DFT-PBEsol run on antifluorite Li₂Te in Fm3̄m, #225, at a pressure of 4 GPa finished: cell volume per atom = 20 Å3/atom [measured: Li2Te (Fm-3m) at ambient pressure: volume 22.93 Å³/atom (diffraction)]
DFT-PBEsol run on cubic Mo₄GaSe₈ (remark: doubtful: the smearing may have much effect on the result) finished: spin polarisation of the electronic states near the Fermi level = -20.43 %, maximum spin magnetic moment on a single atom = 0.167 μ_B
revPBE run on Cs₄SnS₄ in P4̄3m, #215 finished: cell volume per atom = 44 Å3/atom
DFT-PBEsol run on CoBrCl, ultrathin sheet, under an in-plane biaxial strain of +0.5% finished: maximum spin magnetic moment on a single atom = 2.436 μ_B, E_strain = 0.313 meV atom⁻¹, mean in-plane stress (σxx + σyy)/2 (negative in compression) = 0.272 N/m
DFT-PBEsol run on hexagonal close-packed Mg finished: cell volume per atom = 22 Å3/atom [measured: volume 23.24 Å³/atom (diffraction)]
DFT-PBEsol run on ordered Sr₂Hg₀.₅Cd₀.₅Ge in R3̄m, #166, at a pressure of 4 GPa finished: cell volume per atom = 26 Å3/atom
DFT-PBEsol run on Sc2InN3 in P-3m1, +1% biaxial strain in the (10-10) plane finished: lowest optical phonon frequency at Γ (imaginary shown as negative) = 73.55 1/cm, direction-averaged optical dielectric constant = 9.763, static refractive index n(0) averaged over directions = 3.124
PBE+D3(BJ) run on ScVO₂Se₂ in P6̄m2, #187 finished: D(E) averaged from about 0.2 eV below to about 0.2 eV above EF = 0.608 states/eV per atom, spin polarisation of the electronic states near the Fermi level = -25.88 %, maximum spin magnetic moment on a single atom = 0.375 μ_B